[r2SCAN meta-GGA] Ta₂ZrHfSi₂ (space group Cm): electron-phonon resistivity at 300 K = 27.8 micro-ohm cm
[r2SCAN meta-GGA] ZnO (zinc(II) oxide) (space group F-43m): V/N = 11.8 Å³ per atom [measured: ZnO (P63mc): volume 11.90 Å³/atom (293 K, diffraction)]
[BEEF-vdW] AlIrHfBa (space group F-43m) (remark: without LO-TO splitting): highest-frequency Γ mode without LO–TO splitting = 231 1/cm
[r2SCAN meta-GGA] CuAu (space group Pmmn): density of states within about 0.2 eV of the Fermi energy = 0.254 states/eV per atom, average band velocity magnitude at EF = 10.28 10⁵ m/s, unscreened plasma energy averaged over polarisation directions = 7.801 eV, product of resistivity and electron mean free path, averaged over directions = 9.428 10⁻¹⁶ Ω m²
[r2SCAN meta-GGA] PtRu₂ (space group Immm): V/N = 14.1 Å³ per atom
[r2SCAN meta-GGA] Ga₅FeHf (space group P4/mmm), [100] axis strained uniaxially by -1.2%: V/N = 15.6 Å³ per atom
[r2SCAN meta-GGA] Ga₂In₂S₅Se (space group C2) (remark: without LO-TO splitting): highest-frequency Γ mode without LO–TO splitting = 350 1/cm
[HSE06 hybrid DFT] Al₃AgTi₄ (space group I4/mmm): K0 = 122 GPa
[DFT (PBEsol)] Sn4SSe2Te (space group Cmmm) (remark: without LO-TO splitting): highest-frequency Γ mode without LO–TO splitting = 160 1/cm
[AM05] KHS (potassium bisulfide) (space group P2₁/m): V/N = 23.7 Å³ per atom
[PET-OMat-S (machine-learned potential)] Ga₆Cd₂ZnHf₃ (space group C2/m): isotropic aggregate VS = 2.101 km/s, Debye characteristic temperature from elastic data = 266.9 K
[DFT (PBEsol)] Nb₃Zr₄ (space group I4/mmm), cell parameters taken from Ta₄Nb₃: lowest zone-center optical phonon frequency (negative if imaginary) = 54.98 1/cm
[r2SCAN meta-GGA] Ga₃InP₃Sb (space group P3m1), biaxial ε∥ = +1.6%, (11-20) plane: lowest zone-center optical phonon frequency (negative if imaginary) = 45.82 1/cm
[r2SCAN meta-GGA] Al₃Co₂Ir (space group P4/mmm): density of states within about 0.4 eV of the Fermi energy = 0.290 states/eV per atom, spin polarization around the Fermi energy = 39.98 %, maximum spin magnetic moment on a single atom = 0.477 μB
[SevenNet-l3i5 (machine-learned potential)] Pd₅Ta (space group Cmmm): lowest zone-center optical phonon frequency (negative if imaginary) = 77.78 1/cm
[r2SCAN meta-GGA] Ag₃SbO₄ (space group P-43n), [110] axis strained uniaxially by +1%: V/N = 15.4 Å³ per atom
[DFT (PBEsol)] K₃Br₂ClF₆ (space group C2/m): V/N = 23.6 Å³ per atom
[r2SCAN meta-GGA] Sr2Zn3 (space group P-3m1): basal-plane resistivity due to electron-phonon scattering at 300 K = 19.43 micro-ohm cm, c-axis ρe-ph at 300 K = 44.24 micro-ohm cm, electron-phonon coupling strength λ = 0.436, electron mean free path at 300 K = 7.141 nm
[r²SCAN+D3(BJ)] SiS (silicon monosulfide) (space group Cmc2₁), biaxial ε∥ = +2%, (010) plane: E_strain = 7.075 meV/atom, avg. in-plane stress (+ = tension) = 2.539 GPa
[HSE06+D3(BJ)] gray arsenic (space group R-3m): lowest zone-center optical phonon frequency (negative if imaginary) = 197.2 1/cm
[PBEsol+SOC] CaLiAs (space group P4/nmm): computed bandgap energy = 1.09 eV
[DFT-LDA] HfVS4 (space group P2/m): total magnetic moment per atom = 0.17 μB/atom
[r²SCAN+rVV10] h-boron nitride, applied [1-100]–[0001] shear of +1.5%: E_strain = 0.036 meV/atom, stress in shear = 0.091 GPa
[r2SCAN meta-GGA] HgZn4Se3Te2 (space group Imm2): lowest zone-center optical phonon frequency (negative if imaginary) = 21.74 1/cm, lattice thermal conductivity (κxx + κyy + κzz)/3 at 300 K = 2.222 W m⁻¹ K⁻¹, mean phonon thermal conductivity κph at 300 K, excluding phonon-isotope scattering = 2.272 W m⁻¹ K⁻¹